Simulation summary

tetragonal Cs2Sn2Cl3Br3 [P4mm, no. 99] | PBE | atomic volume 38 Å^3/atom
NaScF4 [R-3m] | SevenNet-0 (machine-learned potential) | atomic volume 13 Å^3/atom; vs expt.: NaScF4 (P31): volume = 12.50 Å³/atom (293 K, diffraction)
hexagonal Mn3Co3AsSbP [P-6, no. 174], at 5 GPa | PBE | atomic volume 13 Å^3/atom
trigonal CsAu3S2 [P-3m1, no. 164] | MACE-MPA-0 (machine-learned potential) | atomic volume 34 Å^3/atom; vs expt.: volume = 28.11 Å³/atom (diffraction)
clinopyroxene magnesium metagermanate, +2.4% uniaxial strain along [001] | LDA | atomic volume 11 Å^3/atom; vs expt.: unstrained MgGeO3 (C2/c): volume = 10.88 Å³/atom (293 K, diffraction)
orthorhombic Sr4PdPb [Pmn21, no. 31] | PET-MAD-S 1.6 (machine-learned potential) | atomic volume 36 Å^3/atom
4H-silicon carbide [P63mc, no. 186], at 9 GPa | PBE+D4 | atomic volume 10 Å^3/atom; vs expt.: SiC (R3m) at ambient pressure: volume = 10.33 Å³/atom (diffraction)
MnCoPdNi [Pmmm] | PET-OMat-S (machine-learned potential) | atomic volume 13 Å^3/atom
orthorhombic Nb2CoNi [Pmmm, no. 47] | PET-OMat-S (machine-learned potential) | atomic volume 14 Å^3/atom
cubic antiperovskite Sr3NBi | PBEsol | atomic volume 28 Å^3/atom
trigonal CdHgAsCl [P3m1, no. 156], at 0.5 GPa | PBE | atomic volume 31 Å^3/atom
ZnGeO2 [P4/nmm] | LDA | atomic volume 12 Å^3/atom